Calculations on InGaPSb (space group P3m1, trigonal) (-2.4% biaxial strain in the (0001) plane) with PBE yield a V/N of 27.1 Å³/atom. Measurements on unstrained NbN (P63/mmc) find a volume of 10.55 Å³/atom (diffraction). Calculations on delta′-NbN (+3% uniaxial strain along [0001]) with r²SCAN yield a V/N of 11.1 Å³/atom.